Computed values

| Formula | Symmetry | Case | Functional | Remark | Result | experimental value |
|---|---|---|---|---|---|---|
| LaNi2Mg | R-3m | in the unit cell of LaNi2In | DFT-r2SCAN | doubtful | ħω_p,c 2.480 eV | - |
| WPtAu | I4mm | - | r2SCAN+rVV10 | doubtful | ħω_p,c 5.007 eV | - |
| SrAu2Al2 | I4/mmm | - | DFT-r2SCAN | doubtful | ħω_p,c 4.641 eV | - |
| delafossite PdCoO2 | R-3m | - | DFT-PBEsol | doubtful: two programs disagree under PBEsol | ħω_p,c 0.345 eV; c-axis resistivity scaling figure of merit (ρ0λ) 1848 10⁻¹⁶ Ω m² | plasma energy 0.285 eV (along c, at room temperature, from a fit to reflectance spectra, on a single crystal) |